crystal; space group; system; theory; remark; result; experimental value
Mg₅CoS₆; C2/m, no. 12; -; HSE12s; -; maximum local spin moment 2.702 Bohr magnetons; -
C₈H₆I₄; P1̄, no. 2; -; r2SCAN+D4; -; cell volume per atom 17.0 Å³ per atom; -
Ta₄SiC₅; R3m, no. 160; -; r2SCAN+rVV10; -; cell volume per atom 12.7 Å³ per atom; -
V₂WSi₆; C222, no. 21; +1% uniaxial strain parallel to [001]; MACE-MPA-0 (machine-learned potential); -; cell volume per atom 13.0 Å³ per atom; -
ZrTiMoPd; P4mm, no. 99; -; mBEEF; -; cell volume per atom 16.9 Å³ per atom; -
AuNi4Cu4In3; P3m1; at 3 GPa; HISS; -; cell volume per atom 13.6 Å³ per atom; -
GeSiO₄; Cmmm, no. 65; -; r2SCAN; -; Θ_D (elastic) 945.5 K; -
Mo₄Cu₃; Fmmm, no. 69; -; HISS; -; electronic density of states near the Fermi level (within about 0.2 eV) 0.549 states/eV per atom; -
SiSn; I4̄, no. 82; biaxially strained by +1.6% in the (001) plane; GW (G₀W₀@HSE06); -; calculated minimum direct band gap 1.365 eV; -
Ti₂ZnN MAX phase; -; -; vdW-DF-cx; -; electronic density of states near the Fermi level (within about 0.2 eV) 0.553 states/eV per atom; -
Sc₂BiSb; P6̄m2, no. 187; -; r2SCAN; -; cell volume per atom 26.6 Å³ per atom; -
Cs₂RbAsF₆; Fm3̄m, no. 225; biaxially strained by -2.4% in the (110) plane; MACE-MPA-0 (machine-learned potential); -; "strain energy E_s 4.146 meV atom⁻¹; mean in-plane stress (negative in compression) -1.303 GPa"; -
NbInF₃; Pm3̄m, no. 221; -; SCAN; -; E_form -1.80 eV per atom; -
CoRuAl6; R3m; -; SevenNet-0 (machine-learned potential); -; lowest zone-center optical phonon frequency (negative if imaginary) 43.70 cm^-1; -
V₃Se₂Te₄; P3m1, no. 156; -; r2SCAN+D3(BJ); -; cell volume per atom 24.5 Å³ per atom; -
Rh₅Pt; Cmmm, no. 65; -; BEEF-vdW; -; electronic density of states near the Fermi level (within about 0.2 eV) 1.605 states/eV per atom; -
C22H18O2; P-1; at 1 GPa; rVV10; -; "unit-cell parameter a 7.955 angstrom; b 9.235 angstrom; crystallographic density D_x 1.470 g/cm^3; mean NN distance 1.147 angstrom; shortest C–neighbor distance in the first coordination shell 1.085 angstrom; first-shell C bond distance (max.) 1.520 angstrom"; C22H18O2 (P-1): a = 8.128, b = 9.465, c = 10.758 Å (single crystal, 100 K, single-crystal X-ray diffraction, on the paper's own axes)
BaPb₃; R3̄m, no. 166; biaxially strained by +0.8% in the (0001) plane; PBEsol; -; "electronic density of states near the Fermi level (within about 0.4 eV) 0.495 states/eV per atom; strain energy E_s 0.779 meV atom⁻¹; mean in-plane stress (negative in compression) 0.521 GPa"; -
h-ZrRuP; P-62m; +1% biaxial strain in the (11-20) plane, other dimensions held; LDA; doubtful: the average over energy may be far from the value at the Fermi level itself, and can even change the other way; electronic density of states near the Fermi level (within about 0.2 eV) 0.654 states/eV per atom; -
Ga₅InN₆; P2/m, no. 10; -; r2SCAN; -; CBM effective mass 0.22 m_0; -
TiZrO₄; C2/m, no. 12; -; PBEsol; -; cell volume per atom 13.2 Å³ per atom; -
TaS₂ (tantalum disulfide); R3̄m, no. 166; -; r2SCAN+D3(BJ); -; "electronic density of states near the Fermi level (within about 0.2 eV) 0.508 states/eV per atom; isotropic shear modulus μ (Hill approximation) 30.77 GPa; VRH-averaged elastic modulus E 76.53 GPa; elastic tensor component C11 177.9 GPa; elastic tensor component C12 40.58 GPa; elastic tensor component C13 11.09 GPa"; -
AuAs₃O₈; C2/m, no. 12; -; HSE06; -; calculated minimum direct band gap 1.991 eV; -
In₄AlP₄As; R3m, no. 160; -; BLYP; -; calculated band-gap energy 0.60 eV; -
Ni₅Ir; P4/mmm, no. 123; -; PBEsol; -; "electronic density of states near the Fermi level (within about 0.2 eV) 1.696 states/eV per atom; spin polarisation in the vicinity of the Fermi level -48.86 %; maximum local spin moment 0.628 Bohr magnetons"; -
SiO₂ (silica); P6₃22, no. 182; -0.8% uniaxial strain parallel to [112̄0]; Vashishta (force field); doubtful: this method may have relaxed the cell to another structure than the given one; "strain energy E_s -6.037 meV atom⁻¹; uniaxial stress σ (positive in tension) 0.708 GPa"; -
CoPdNi; Imm2; -; MACE-MPA-0 (machine-learned potential); -; E_form 0.05 eV per atom; -
CsGeTaS₅; P1̄, no. 2; -; PET-OMat-S (machine-learned potential); -; cell volume per atom 29.7 Å³ per atom; -
SrLi₂Au₂Al₂; R3̄m, no. 166; -; PET-OMat-S (machine-learned potential); -; E_form -0.48 eV per atom; -
L12 Pt₃Ga; Pm3̄m, no. 221; -; PBEsol; -; "electronic density of states near the Fermi level (within about 0.2 eV) 0.648 states/eV per atom; average Fermi velocity 3.559 10⁵ m/s"; -
Cu₄Zn₂SiGeS₈; Amm2, no. 38; -; r2SCAN; -; CBM effective mass 0.25 m_0; -
Lu₂CoGa₈; P4/mmm, no. 123; -; r2SCAN; -; cell volume per atom 17.0 Å³ per atom; -